Simulation summary

When NbMoN2 (space group P-6m2, no. 187) is calculated with DFT (r2SCAN), the volume is 10.5 Å³/atom.
When IrPt (space group Pm-3m) is calculated with DFT (PBEsol), the density of states within about 0.2 eV of the Fermi level is 1.504 states/eV per atom.
We ran DFT (PBEsol) on SnSi7 (space group Amm2, no. 38) (under biaxial strain of +2% in the (001) plane) (remark: doubtful: differences from other cells or methods may come from unequal k-meshes, smearings or other settings; without LO-TO splitting) and found that its top optical phonon is 468 cm-1.
When TiTaRuCo (space group P4mm, no. 99) (under biaxial strain of +3% in the (110) plane) is calculated with DFT (PBE), the theoretical band gap is 0.00 eV.
We ran DFT (PBEsol) on HfSnW2N4O4 (space group Cm, no. 8) and found that its volume is 13.7 Å³/atom.
When TaCu (space group P4/nmm, no. 129) is calculated with PET-OMat-S (machine-learned potential), the energy relative to the CuPt type structure is -131.5 meV/atom.
When chromous fluoride (CrF2) (space group P4_2/mnm, no. 136) is calculated with DFT (PBE) (remark: not the ground state), the net moment is 0.00 μB/atom.
When antifluorite dimagnesium plumbide (P = 3 GPa) is calculated with DFT (r2SCAN), the melting point is 815.0 K. As measured, Mg2Pb (Fm-3m) at ambient pressure has a melting point of 823 K (by thermal analysis).
We ran DFT (PBE) on WTiV2O8 (space group P2/m) (+3% uniaxial strain along [001]) and found that its theoretical band gap is 0.00 eV.
When Pb2TiSnO6 (space group P4/mmm, no. 123) is calculated with MACE-MPA-0 (machine-learned potential), the lowest optical phonon at the zone centre (negative if imaginary) is -235.6 cm⁻¹.
We ran DFT (r2SCAN) on CeScSi-type GdTiGe (under biaxial strain of -1% in the (001) plane) and found that its net moment is 2.99 μB/atom. Experiment gives unstrained GdTiGe (I4/mmm) a saturation moment per atom of 2.333 μB (polycrystal, 10 K, saturation magnetisation).
We ran DFT (r2SCAN) on GeSiO4 (space group P2_1/c, no. 14) and found that its volume is 7.9 Å³/atom.
We ran RPBE on BaYMn2O5 (space group P4/mmm) (+2.4% uniaxial strain along [001]) (remark: not the ground state) and found that its density of states within about 0.2 eV of the Fermi level is 0.228 states/eV per atom, its spin polarisation near the Fermi level is 28.84 % and its largest spin moment on one atom is 3.620 μB. In experiments on unstrained BaYMn2O5 (P4/nmm), the ordered moment is 2.91 μB (for Mn, powder neutron diffraction).
We ran DFT (r2SCAN) on Ti3W3Ir2 (space group Pmm2, no. 25) (+2.4% biaxial strain in (001), no Poisson relaxation) and found that its mean distance to the nearest neighbour is 2.582 Å, its shortest distance from Ti to its first shell of neighbours is 2.469 Å and its longest distance from Ti to its first shell of neighbours is 3.158 Å.
When Ba3Mo2O7 (space group I4/mmm) (-3% biaxial strain in the (110) plane) is calculated with DFT (PBE), the density of states within about 0.4 eV of the Fermi level is 0.345 states/eV per atom.
We ran PET-MAD-S 1.6 (machine-learned potential) on Sc3YGaN5 (space group R3m, no. 160) and found that its shear modulus (Hill average) is 115.9 GPa, its Young's modulus (Hill average) is 288.8 GPa, its elastic constant C11 is 367.1 GPa, its elastic constant C12 is 120.7 GPa, its elastic constant C13 is 83.23 GPa and its elastic constant C33 is 399.5 GPa.
We ran DFT (PBE) on sodium indate (NaInO2) (space group R-3m, no. 166) (P = 20 GPa) and found that its volume is 11.1 Å³/atom.
We ran DFT (PBE) on wurtzite zinc monosulfide (under biaxial strain of -2.4% in the (11-20) plane) and found that its lattice constant a is 3.798 Å, its lattice constant c is 6.156 Å, its density is 4.117 g/cm³, its mean distance to the nearest neighbour is 2.331 Å, its shortest distance from S to its first shell of neighbours is 2.331 Å and its longest distance from S to its first shell of neighbours is 2.346 Å. In the lab, unstrained ZnS (hexagonal, P63mc) shows a = 3.814, c = 6.258 Å. In the lab, unstrained ZnS (wurtzite 2H, P63mc) shows a density of 4.09 g/cm³ (X-ray density).
We ran DFT (PBE) on BST 50/50 (BaSrTi2O6) (space group Amm2, no. 38) and found that its volume is 12.9 Å³/atom.
We ran DFT (r2SCAN) on lanthanum hexaboride (LaB6) (space group Pm-3m, no. 221) (under biaxial strain of -3% in the (111) plane) and found that its lattice constant a is 4.105 Å, its density is 4.901 g/cm³, its mean distance to the nearest neighbour is 1.829 Å, its shortest distance from La to its first shell of neighbours is 2.964 Å, its longest distance from La to its first shell of neighbours is 3.134 Å and its strain normal to the (111) plane is 2.500 %. When unstrained LaB6 (Pm-3m) is measured, a = 4.145 Å and the density is 4.73 g/cm³.
When RhIr3O8 (space group Cmmm) (-1% biaxial strain in the (001) plane) is calculated with DFT (LDA), the volume is 10.2 Å³/atom.
We ran PET-OMAD-S (machine-learned potential) on In7AlP3Sb5 (space group P3m1, no. 156) (under biaxial strain of +0.8% in the (0001) plane) and found that its volume is 30.5 Å³/atom.
When Ca2InTaO6 (space group I4/m, no. 87) is calculated with HSE06@PBE, the theoretical smallest direct gap is 5.864 eV.
We ran DFT (PBE) on Ba4HfO6 (space group R-3c, no. 167) and found that its theoretical band gap is 3.18 eV.
We ran DFT (PBEsol) on TaNbGa6 (space group P4/mmm, no. 123) (under biaxial strain of -1.5% in the (001) plane) and found that its density of states within about 0.2 eV of the Fermi level is 0.155 states/eV per atom, its energy relative to the unstrained cell is 8.291 meV/atom and its mean in-plane stress, positive in tension is -5.741 GPa.
We ran GLLB-SC on hafnium titanate (HfTiO4) (space group P2_1/m, no. 11) (P = 3 GPa) (remark: doubtful) and found that its mean electron mass is 3.72 m_e.
We ran WC on Ti3ZrNb2N6 (space group P3m1) (at 4 GPa) and found that its density of states within about 0.4 eV of the Fermi level is 0.421 states/eV per atom.
We ran DFT (PBEsol) on KLiH2S2 (space group P-4m2, no. 115) (P = 12 GPa) and found that its lattice constant a is 4.925 Å, its lattice constant c is 3.306 Å, its density is 2.322 g/cm³, its mean distance to the nearest neighbour is 1.757 Å, its shortest distance from K to its first shell of neighbours is 2.559 Å and its longest distance from K to its first shell of neighbours is 2.765 Å.
We ran DFT (PBEsol) on ErCuSn (space group F-43m, no. 216) (fixed ErAuSn cell) and found that its net moment is 0.89 μB/atom.
We ran rSCAN on Pt3ZnO6 (space group Cmmm, no. 65) (remark: doubtful) and found that its hole mass (harmonic mean over directions) is 0.831 m_e.
When C15 ZrMo2 (uniaxial strain ε = +1.6% along [110]) is calculated with DFT (PBEsol), the density of states within about 0.2 eV of the Fermi level is 0.550 states/eV per atom, the energy relative to the unstrained cell is 2.431 meV/atom and the uniaxial stress, positive in tension is 2.734 GPa.
When cuprite (red copper oxide) is calculated with DFT (PBE), the volume is 13.2 Å³/atom. Experiment gives it a volume of 12.97 Å³/atom (diffraction).